| compound | space group | case | theory | remark | result | expt. |
|---|---|---|---|---|---|---|
| tetragonal ordered CsBr0.5I0.5 | #123 | - | RPBE | - | lowest q = 0 optical phonon frequency ν_opt (minus sign if imaginary) 18.47 cm⁻¹ | - |
| Hf2PtNiGe2 | P-4m2 | -1% biaxial strain in the (001) plane | GW (G0W0 from PBE) | - | calculated minimum direct energy gap 0.986 eV | - |
| orthorhombic GeHf3O8 | #65 | - | PBE | - | CBM effective mass 0.55 mₑ | - |
| cubic CaHg3 | #221 | - | r2SCAN | - | mean atomic volume 25.2 Å³ per atom | - |
| tetragonal VRu5Co4 | #123 | - | revPBE | - | density of states within about 0.2 eV of the Fermi energy 1.300 states/eV per atom; spin polarisation near the Fermi level -29.89 %; maximum local spin moment 1.466 μ_B | - |
| Mn2STe | P3m1 | - | PW91 | not the ground state | density of states within about 0.2 eV of the Fermi energy 0.663 states/eV per atom; average electron speed at the Fermi level 1.595 10⁵ m/s; spin polarisation near the Fermi level -58.47 %; maximum local spin moment 4.224 μ_B | - |
| hexagonal TiGe | #194 | - | PBE | doubtful | average electron speed at the Fermi level 3.082 10⁵ m/s | - |
| monoclinic Na3Fe3TeO8 | #12 | - | r2SCAN | - | net magnetization 0.87 Bohr magnetons per atom | - |
| HfGeO4 | P-4m2 | at 3 GPa | SevenNet-l3i5 (machine-learned potential) | - | mean atomic volume 10.6 Å³ per atom | HfGeO4 (I41/a) at ambient pressure: volume 10.34 Å³/atom (diffraction) |
| orthorhombic Ca2ZrTiO6 | #38 | - | MACE-MPA-0 (machine-learned potential) | - | lowest q = 0 optical phonon frequency ν_opt (minus sign if imaginary) -43.42 cm⁻¹ | - |
| rhombohedral CoNiSi4 | #166 | (10-10) biaxial strain, ε_∥ = +3%, ε_⊥ = 0 | PBE | - | density of states within about 0.4 eV of the Fermi energy 0.259 states/eV per atom; E(ε) − E(0) 24.46 meV atom⁻¹; ⟨σ_∥⟩ (tension positive) 9.224 GPa | - |
| hexagonal InSe | #186 | - | revTPSS | - | calculated VBM–CBM gap 0.00 eV | InSe (phase not stated): band gap 1.3 eV (298 K, direct, bulk) |